According to GGA-PBEsol, delta′-Ti$_2$N (+1.5% equibiaxial strain in (110)) has a cell volume per atom of 12.6 Å^3/atom. As measured, unstrained Ti2N (I41/amd) has a volume of 12.58 Å³/atom (diffraction).
According to GGA-PBEsol, Ni3Sn-type Ti$_3$In (-1% equibiaxial strain in (0001)) has a near-Fermi-level density of states (DOS, window half-width ≈ 0.2 eV) of 0.996 states/eV per atom, an E(ε) − E(0) of 3.688 meV/atom and a mean in-plane normal stress in the tension-positive convention of -2.496 GPa.
At the HSE03 level, Y4CNS2 (space group P2/m) shows a cell volume per atom of 18.2 Å^3/atom.
According to GGA-PBEsol, V5Ir (space group Cmmm) (+3% biaxial strain in the (100) plane) has a cell volume per atom of 13.4 Å^3/atom.
At the r2SCAN+rVV10 level, Ta$_2$MoSe$_4$Te$_2$ (space group #156) (+3% equibiaxial strain in (0001)) shows a computed band gap of 0.00 eV.
At the HISS level, Zr2Ag2Ga3Sn (space group Fmmm) shows a near-Fermi-level density of states (DOS, window half-width ≈ 0.2 eV) of 0.281 states/eV per atom.
At the vdW-DF-C09 level, ordered In$_{0.8}$Ga$_{0.2}$P (space group #82) shows a hole effective mass (harmonic mean over directions) of 0.129 mₑ.
At the PET-OMat-S (machine-learned potential) level, MgFePdPt (space group Pmm2) shows a ΔE$_f$ of -0.42 eV/atom.
According to HSE, CaBi$_2$HfO$_6$ (space group #146) (under an applied pressure of 8 GPa) has a cell volume per atom of 13.8 Å^3/atom.
According to r²SCAN, CaTiO$_3$ (space group #38) has a hole effective mass (harmonic mean over directions) of 1.258 mₑ.
According to mBEEF, YAgO$_2$ (space group #166) has a cell volume per atom of 16.7 Å^3/atom.
According to SevenNet-0+D3(BJ) (machine-learned potential), HgIn2S4 (space group I-4) has an elastic tensor component C$_{44}$ of 20.38 GPa, an isotropic Poisson ratio (VRH) of 0.326, a longitudinal sound velocity v$_l$ (polycrystalline) of 3.077 km s⁻¹, a transverse acoustic velocity v$_T$ in polycrystalline form of 1.563 km s⁻¹ and a Debye characteristic temperature from elastic data of 177.2 K.
At the r²SCAN level, HfCuIr$_2$Co$_2$Al$_2$ (space group #115) (-1.5% equibiaxial strain in (001)) shows a cell volume per atom of 13.2 Å^3/atom.
At the PET-MAD-S 1.6+D3(BJ) (machine-learned potential) level, Hg$_2$Mg$_5$S$_4$Se$_3$ (space group #160) shows a cell volume per atom of 24.8 Å^3/atom.
According to HSE, CoCr$_2$Se$_4$ (space group #12) has a computed band gap of 0.00 eV.
According to HSE, Rh$_4$AgCu (space group #38) (lattice parameters set to Co$_4$AgCu values) has a computed band gap of 0.00 eV.
According to TASK, PtS$_2$Cl$_6$ (space group #2) (under an applied pressure of 2 GPa) has an effective mass of electrons of 0.78 mₑ.
At the vdW-DF3-opt1 level, BaPbTa$_2$O$_6$ (space group #123) shows a cell volume per atom of 13.4 Å^3/atom.
According to MACE-MPA-0 (machine-learned potential), BiIrF$_6$ (space group #148) has a Hill-averaged shear modulus G$_H$ of 15.91 GPa, an isotropic Young's modulus in the Voigt–Reuss–Hill (VRH) scheme of 38.78 GPa, an elastic tensor component C$_{11}$ of 42.10 GPa, an elastic tensor component C$_{12}$ of 7.53 GPa, an elastic tensor component C$_{13}$ of 17.54 GPa and an elastic tensor component C$_{33}$ of 38.43 GPa.
According to r2SCAN50, N (space group #194) has a computed minimum vertical band gap of 13.31 eV. Measurements on N2 (Pa-3) find an optical gap of 8.5 eV (film, 6 K, VUV absorption).
According to r²SCAN, FeSbTe (space group P21/c) (+1.5% uniaxial strain along [100]) has a hole effective mass (harmonic mean over directions) of 0.702 mₑ, an E(ε) − E(0) of 2.842 meV/atom and a uniaxial stress σ (positive in tension) of 2.958 GPa.
At the r²SCAN level, Mo$_4$CrMn$_3$ (space group #123) (+3% equibiaxial strain in (001)) (remark: doubtful) shows a near-Fermi-level density of states (DOS, window half-width ≈ 0.2 eV) of 0.907 states/eV per atom, a spin polarisation of the electronic states near the Fermi level of 41.73 %, a highest spin magnetic moment among all atomic sites of 2.923 μB, an E(ε) − E(0) of 16.59 meV/atom and a mean in-plane normal stress in the tension-positive convention of 6.470 GPa.
At the WC level, ordered Pt$_2$Ge$_{0.5}$Si$_{0.5}$ (space group #123) shows a computed band gap of 0.00 eV.
According to CHGNet 0.3.0 (machine-learned potential), LaAu2Li2 (space group I4/mmm) (-1.6% biaxial strain in the (001) plane) has a cell volume per atom of 20.9 Å^3/atom.